rhombohedral NaLuS2 (R-3m) by DFT-LDA => average electron effective mass 0.46 m0
TiSi2O6 (C2) by DFT (PBE) (remark: doubtful) => average electron effective mass 5.29 m0
cubic Sc3AlGe (Pm-3m) by DFT-LDA => polycrystalline longitudinal elastic wave velocity vl 6.181 km s⁻¹, S-wave velocity of the polycrystalline material 3.575 km s⁻¹, ΘD (elastic) 411.0 K
CuFeTaO4 (P4322) by PBE+U => lattice parameter along the a axis 6.165 Å, lattice constant c 9.115 Å
tetragonal NaAgO (I4/mmm), uniaxially strained by -1% along [001] by PET-MAD-S 1.6 (machine-learned potential) => cell volume per atom 16.8 Å³ per atom [measured: unstrained NaAgO (I4/mmm): volume = 17.43 Å³/atom (diffraction)]
monoclinic Sb4As3I3 (Cm), uniaxially strained by +4.5% along [001] by r2SCAN meta-GGA => density of states within about 0.2 eV of the Fermi energy 0.170 states/eV per atom
trigonal In2AlAs2Sb (P3m1), -1.6% (0001) biaxial strain by DFT (PBEsol) => strain energy 5.170 meV atom⁻¹, mean in-plane normal stress in the tension-positive convention -1.835 GPa
InGaPSb (P3m1) by DFT (PBE) => density of states within about 0.2 eV of the Fermi energy 0.154 states/eV per atom, ⟨vF⟩ 3.346 10⁵ m/s
tetragonal Pb2ZrNbO6 (P4mm), +2.4% (001) biaxial strain by r2SCAN meta-GGA => mean in-plane normal stress in the tension-positive convention 5.340 GPa
SbVS4 (P63/mmc), spins ferromagnetic by DFT-LDA => total magnetic moment per atom 0.14 μB per atom
cubic Mo (Im-3m) by DFT (PBE) => lattice parameter along the a axis 3.159 Å, mass density 10.10 g/cm3, avg. NN distance rNN 2.736 Å, minimum Mo–neighbor distance d_min 2.736 Å [measured: a = 3.147 Å (body-centred cubic), density = 10.2 g/cm³ (cubic)]
rhombohedral KSbCrO4 (R-3) by PBE+U => largest local magnetic moment (spin contribution) 2.940 μ_B